We ran DFT (LDA) on η-Sn4Au in Ccce (+1.8% [001]/[100] shear strain) and found that its density of states within about 0.2 eV of the Fermi energy is 0.430 states/eV per atom, its E_strain is 1.112 meV/atom and its shear stress is 0.786 GPa.
We ran DFT-PBEsol on RuSrTeO6 in P312 (-0.75% equibiaxial strain in (0001)) and found that its mean atomic volume is 14 Å³ per atom.
When ZnHgSe2 in Cm (Cm chemical order, 54% hetero-pairs) is calculated with vdW-DF-cx (remark: doubtful: it includes the strain energy of another functional's geometry), the relative energy taking the Cm atomic ordering with 58% unlike-species pairs as zero is 10.77 meV/atom.
When NbMnBa2O6 in Fm-3m (ferromagnetic) is calculated with r2SCAN+rVV10 (remark: doubtful: it includes the strain energy of another functional's geometry), the formation energy is -3.1 eV atom⁻¹.
We ran sX-LDA on PH3 in Ama2 and found that its calculated band-gap energy is 4.5 eV.
We ran DFT-PBEsol on BiHgBaCs in F-43m and found that its mean atomic volume is 39 Å³ per atom.
When POCl3 in Pmn21 is calculated with rev-vdW-DF2, the mean atomic volume is 28 Å³ per atom.
In experiments on unstrained Al0.25Ga0.25In0.5P (alloy, F-43m), the band gap is 2.25 eV (disordered alloy, at direct-indirect crossover composition). We ran PBE0 on In2GaAlP4 in R3m (-1.6% biaxial strain in the (0001) plane) and found that its calculated band-gap energy is 2.5 eV.
When K2BaPtO4 in I-4m2 (-2% biaxial strain in the (001) plane) is calculated with DFT-r2SCAN, the calculated band-gap energy is 0.0 eV.
We ran DFT-r2SCAN on InRbAsH in P63mc and found that its formation energy is -0.5 eV atom⁻¹.
When Fe3CaO4 in Pm-3m (parallel spins) is calculated with PBEsol+SOC, the density of states within about 0.2 eV of the Fermi energy is 0.705 states/eV per atom, the highest spin moment of any atom is 3.585 μ_B and the maximum on-site orbital magnetic moment (absolute value) is 0.085 μ_B.
When AgCuF2 in Pmma is calculated with SevenNet-0 (machine-learned potential) (remark: doubtful: it relaxed to a cell whose proportions differ from the given one's by over 8%), the lowest q = 0 optical phonon frequency ν_opt (minus sign if imaginary) is -216.2 cm⁻¹.
We ran PBEsol+D3(BJ) on C4H12Br2CuN20 in P4nc and found that its net spin moment is 0.0 μB per atom.
When Zn3Ni3Sc6BC2 in C2/m is calculated with DFT-r2SCAN, the calculated band-gap energy is 0.0 eV.
As measured, unstrained In7Te10 (R32) has a volume of 35.52 Å³/atom (diffraction). When In7Te10 in R32 (+1.5% biaxial strain in the (0001) plane) is calculated with DFT-r2SCAN, the mean atomic volume is 39 Å³ per atom.
In experiments on C12H10Cl2HgN2O4 (P-1) at ambient pressure, the volume is 11.63 Å³/atom (298 K, diffraction). We ran PET-MAD-S 1.6+D3(BJ) (machine-learned potential) on C12H10Cl2HgN2O4 in P-1 (under 1 GPa pressure) and found that its mean atomic volume is 10 Å³ per atom.
We ran DFT-HSE06 on NiPt4Fe4 in I4/mmm (under 4 GPa pressure) and found that its density of states within about 0.2 eV of the Fermi energy is 0.422 states/eV per atom, its DOS spin polarization near E_F is -46.86 % and its highest spin moment of any atom is 3.451 μ_B.
We ran PBEsol+D3(BJ) on Al2AgCuS2Te2 in P1 (P1 chemical order, 58% hetero-pairs) (remark: doubtful: it includes the strain energy of another functional's geometry) and found that its formation energy is -0.4 eV atom⁻¹.
When ZnMoO4 in I41/a is calculated with DFT-PBEsol, the hole conductivity effective mass (directional harmonic mean) is 3.086 m₀.
When RuIr3Se8 in R-3 is calculated with MS0, the calculated band-gap energy is 0.0 eV.
When Sc5CoGa4 in P4/mmm (-1% biaxial strain in the (001) plane) is calculated with LDA (VWN), the density of states within about 0.2 eV of the Fermi energy is 0.496 states/eV per atom, the DOS spin polarization near E_F is -2.35 % and the highest spin moment of any atom is 0.598 μ_B.
We ran DFT-HSE06 on GaSe2 in P1 (uniaxial [100] strain of +2.4%) and found that its calculated minimum vertical band gap is 1.575 eV and its hole conductivity effective mass (directional harmonic mean) is 0.908 m₀.
We ran CHGNet 0.3.0 (machine-learned potential) on Y2Se3 in P-3m1 (+1.5% [1-100]/[0001] shear strain) and found that its E_strain is 0.368 meV/atom and its shear stress is 0.296 GPa.
We ran DFT-PBEsol on Sn6Mn in Cmcm and found that its formation energy is 0.1 eV atom⁻¹.
We ran MACE-MPA-0 (machine-learned potential) on ScLaO in P4/nmm (at the lattice parameters of LaAlO) and found that its elastic tensor component C44 is 6.99 GPa, its Poisson's ratio (Hill) is 0.347, its longitudinal wave velocity of the polycrystalline aggregate is 3.537 km/s, its transverse sound velocity v_t of the polycrystalline aggregate is 1.714 km/s and its θ_D from the mean sound velocity is 204.1 K.
When Ag7Au2 in I4/mmm is calculated with BEEF-vdW (remark: doubtful), the density of states within about 0.2 eV of the Fermi energy is 0.233 states/eV per atom.
We ran TASK on eriochalcite (H4CuO2Cl2) (under 7.5 GPa pressure) and found that its net spin moment is 0.1 μB per atom.
We ran r2SCAN+D3(BJ) on NdTe3 in Cmcm and found that its formation energy is -1.2 eV atom⁻¹.
When Zn7S3Se4 in Imm2 (-1% equibiaxial strain in (001)) is calculated with DFT-HSE06, the calculated band-gap energy is 2.6 eV.
When Cd4S3Te in Cmmm is calculated with PET-MAD-S 1.6 (machine-learned potential), the G_H is 30.79 GPa, the VRH Young's modulus is 80.62 GPa, the Poisson's ratio (Hill) is 0.309, the longitudinal wave velocity of the polycrystalline aggregate is 4.200 km/s, the transverse sound velocity v_t of the polycrystalline aggregate is 2.207 km/s and the θ_D from the mean sound velocity is 261.8 K.
We ran SCAN on Mg4PtPd2Ag in R-3m and found that its optical reflectivity at a wavelength of 589 nm is 69.13 %, its refractive index at 589 nm is 1.248, its 589 nm extinction coefficient is 3.334, its refractive index at 193 nm is 1.005 and its 193 nm extinction coefficient is 1.305.
When WMo3Zr2O16 in P1 (-1% equibiaxial strain in (001)) is calculated with DFT (LDA), the calculated band-gap energy is 2.9 eV.